First-principles data

r2SCAN0 run on Rb2LiLuF6 (rubidium lithium lutetium fluoride) (Fm-3m, cubic) finished: magnetic moment per atom = 0.00 μB/atom
vdW-DF-cx run on 1T-platinum ditelluride finished: ρ = 10.18 g/cm^3, D(E_F) = 0.46 per eV per atom [experimental value: density = 10.16 g/cm³ (moncheite)]
hybrid DFT (HSE06) run on KNaLiP (potassium sodium lithium phosphide) (F-43m, cubic) finished: computed minimum direct energy gap = 2.34 eV
HSEsol run on potassium tetrachloropalladate(II) (P4/mmm, tetragonal) finished: computed minimum direct energy gap = 3.22 eV, ρ = 2.70 g/cm^3, signed distance to the hull of all other phases (positive above) = -68 meV atom⁻¹ [experimental value: optical gap = 1.83 eV (single crystal, 8 K, optical absorption), density = 2.7 g/cm³]